Computed values

As measured, SnS (Pnma) has a = 11.19, b = 3.98, c = 4.33 Å (295 K, synchrotron powder XRD, on the paper's own axes) and a density of 5.16 g/cm³ (herzenbergite, measured specific gravity). Calculations on orthorhombic tin(II) sulfide (Pnma) with GGA-PBEsol yield a unit-cell edge length a of 11.14 Å, a lattice parameter b of 3.989 Å, a lattice constant c of 4.228 Å, a ρ of 5.332 g/cm3, a ⟨d_NN⟩ of 2.625 Å and a smallest first-neighbour distance of tin of 2.625 Å. With GGA-PBEsol, we obtain for monoclinic AlB3N3P (Cm) (+1% equibiaxial strain in (001)) a unit-cell edge length a of 12.34 Å, a lattice parameter b of 2.816 Å, a lattice constant c of 4.873 Å, a ρ of 2.740 g/cm3, a ⟨d_NN⟩ of 1.578 Å and a smallest first-neighbour distance of nitrogen of 1.395 Å. Measurements on Sc (P63/mmc) find a = 3.308, c = 5.267 Å (hcp, 298 K) and a density of 2.989 g/cm³ (α, 273 K). With GGA-PBEsol, we obtain for hcp Sc (P63/mmc) a unit-cell edge length a of 3.278 Å, a lattice constant c of 5.081 Å, a ρ of 3.158 g/cm3 and a ⟨d_NN⟩ of 3.168 Å. Calculations on trigonal barium zinc selenide (BaZnSe2) (P3m1) with GGA-PBE yield a unit-cell edge length a of 4.491 Å, a lattice constant c of 7.935 Å, a ρ of 4.322 g/cm3, a ⟨d_NN⟩ of 2.653 Å, a smallest first-neighbour distance of barium of 3.022 Å and a first-shell Ba bond distance (max.) of 3.231 Å. Calculations on trigonal molybdenum tin silicide (MoSnSi) (P3212) with GGA-PBEsol yield a unit-cell edge length a of 4.905 Å, a lattice constant c of 7.004 Å, a ρ of 8.286 g/cm3, a ⟨d_NN⟩ of 2.716 Å, a smallest first-neighbour distance of molybdenum of 2.704 Å and a first-shell Mo bond distance (max.) of 2.898 Å. Calculations on trigonal indium aluminum arsenide (InAl2As3) (P3m1) with GGA-PBEsol yield a unit-cell edge length a of 4.111 Å, a lattice constant c of 10.08 Å, a ρ of 4.428 g/cm3 and a ⟨d_NN⟩ of 2.482 Å. With r²SCAN, we obtain for monoclinic Si4GeSn3 (Cm) (uniaxial [100] strain of -2%) a unit-cell edge length a of 8.173 Å, a lattice parameter b of 8.284 Å, a lattice constant c of 5.963 Å, a ρ of 4.451 g/cm3, a ⟨d_NN⟩ of 2.473 Å and a smallest first-neighbour distance of silicon of 2.398 Å. Measurements on ZnS (P63mc) find a = 3.811, c = 6.234 Å (wurtzite, artificial material, X-ray diffraction) and a density of 4.09 g/cm³ (wurtzite 2H, X-ray density). Calculations on wurtzite ZnS (P63mc) with GGA-PBE yield a unit-cell edge length a of 3.848 Å, a lattice constant c of 6.310 Å, a ρ of 3.999 g/cm3 and a ⟨d_NN⟩ of 2.359 Å. With GGA-PBE, we obtain for monoclinic hafnium tantalum carbide (Hf6TaC7) (C2/m) a unit-cell edge length a of 10.84 Å, a lattice parameter b of 3.267 Å, a lattice constant c of 9.793 Å, a ρ of 12.86 g/cm3, a ⟨d_NN⟩ of 2.292 Å and a ∠(a, c) of the conventional cell of 95.75 deg. Calculations on trigonal Si4C3Ge (P3m1) with rev-vdW-DF2 yield a unit-cell edge length a of 3.046 Å, a lattice constant c of 13.28 Å, a ρ of 3.439 g/cm3 and a ⟨d_NN⟩ of 1.956 Å. With GGA-PBEsol, we obtain for rhombohedral Al5PAs4 (R3m) (-1% equibiaxial strain in (0001)) a unit-cell edge length a of 3.947 Å, a lattice constant c of 49.10 Å, a ρ of 3.501 g/cm3, a ⟨d_NN⟩ of 2.418 Å, a smallest first-neighbour distance of arsenic of 2.434 Å and a first-shell As bond distance (max.) of 2.457 Å. Calculations on tetragonal tantalum niobium carbide (Ta4NbC5) (I4/mmm) with GGA-PBE yield a unit-cell edge length a of 3.168 Å, a lattice constant c of 22.39 Å, a ρ of 12.96 g/cm3, a ⟨d_NN⟩ of 2.232 Å, a smallest first-neighbour distance of niobium of 2.240 Å and a first-shell Nb bond distance (max.) of 2.248 Å. Calculations on rhombohedral SnSi4Ge5 (R3m) with GGA-PBEsol yield a unit-cell edge length a of 3.990 Å, a lattice constant c of 49.09 Å, a ρ of 4.373 g/cm3, a ⟨d_NN⟩ of 2.414 Å, a smallest first-neighbour distance of silicon of 2.378 Å and a first-shell Si bond distance (max.) of 2.429 Å. Calculations on orthorhombic barium silver zirconium telluride (BaAg2ZrTe4) (Cmm2) with GGA-PBE yield a unit-cell edge length a of 8.798 Å, a lattice parameter b of 10.61 Å, a lattice constant c of 6.092 Å, a ρ of 5.577 g/cm3, a ⟨d_NN⟩ of 2.842 Å and a smallest first-neighbour distance of barium of 3.309 Å. Experiment gives unstrained HfO2 (phase not stated) a density of 10.1 g/cm³. With r²SCAN, we obtain for monoclinic hafnia (C2/m) (-1.6% equibiaxial strain in (100)) a unit-cell edge length a of 13.20 Å, a lattice parameter b of 3.886 Å, a lattice constant c of 6.850 Å, a ρ of 8.267 g/cm3, a ⟨d_NN⟩ of 1.974 Å and a smallest first-neighbour distance of oxygen of 1.900 Å. With PBE+D3(BJ), we obtain for TaPtSe4 (C2/c) (+1.5% uniaxial strain along [010]) a unit-cell edge length a of 11.54 Å, a lattice parameter b of 7.134 Å, a lattice constant c of 6.243 Å, a ρ of 8.943 g/cm3, a ⟨d_NN⟩ of 2.510 Å and a smallest first-neighbour distance of selenium of 2.495 Å. Calculations on rhombohedral calcium lutetium nickel oxide (Ca3LuNiO6) (R-3c) with PBE+U yield a unit-cell edge length a of 9.328 Å and a lattice constant c of 10.90 Å. With GGA-PBEsol, we obtain for cubic PbHfO3 (Pm-3m) (started as Pm-3m) a unit-cell edge length a of 4.117 Å, a ρ of 10.32 g/cm3, a ⟨d_NN⟩ of 2.229 Å and a shortest Pb–X distance (X any atom) of 2.911 Å. Calculations on Ga2SeS (P-6m2) (-2% uniaxial strain along [1-100]) with PBE+D3(BJ) yield a unit-cell edge length a of 3.642 Å, a lattice constant c of 15.77 Å, a ρ of 4.535 g/cm3, a ⟨d_NN⟩ of 2.404 Å, a smallest first-neighbour distance of sulfur of 2.363 Å and a first-shell S bond distance (max.) of 2.377 Å. With GGA-PBE, we obtain for CaMgCuS3 (P-6) (+1% uniaxial strain along [0001]) a unit-cell edge length a of 6.316 Å, a lattice constant c of 3.676 Å, a ρ of 2.931 g/cm3, a ⟨d_NN⟩ of 2.401 Å, a smallest first-neighbour distance of copper of 2.223 Å and a first-shell Cu bond distance (max.) of 2.223 Å. With GGA-PBEsol, we obtain for Ge2N2O (I4/mmm) (at 4.5 GPa) a unit-cell edge length a of 3.641 Å, a lattice constant c of 9.747 Å, a ρ of 4.864 g/cm3, a ⟨d_NN⟩ of 1.817 Å and an average distance from the Ge site to its 5 nearest neighbors of 1.909 Å. Calculations on rhombohedral scandium indium gallium oxide (ScInGa2O6) (R3) (R3 ordering, 25% unlike pairs) with GGA-PBEsol yield a unit-cell edge length a of 5.193 Å, a lattice constant c of 14.04 Å, a ρ of 6.008 g/cm3 and a ⟨d_NN⟩ of 1.977 Å. When PrFe2Ge2 (I4/mmm) is measured, a = 4.069, c = 10.475 Å (diffraction). With GGA-PBEsol, we obtain for tetragonal praseodymium iron germanide (PrFe2Ge2) (I4/mmm) a unit-cell edge length a of 4.032 Å, a lattice constant c of 9.757 Å, a ρ of 8.330 g/cm3, a ⟨d_NN⟩ of 2.477 Å, a smallest first-neighbour distance of iron of 2.312 Å and a first-shell Fe bond distance (max.) of 2.312 Å. As measured, unstrained BaNb3O6 (R3m) has a = 11.433, c = 3.495 Å (diffraction). Calculations on rhombohedral barium niobium oxide (BaNb3O6) (R3m) (uniaxial [0001] strain of -0.5%) with GGA-PBEsol yield a unit-cell edge length a of 12.16 Å, a lattice constant c of 2.840 Å, a ρ of 7.020 g/cm3, a ⟨d_NN⟩ of 2.117 Å, a smallest first-neighbour distance of niobium of 2.061 Å and a first-shell Nb bond distance (max.) of 2.179 Å.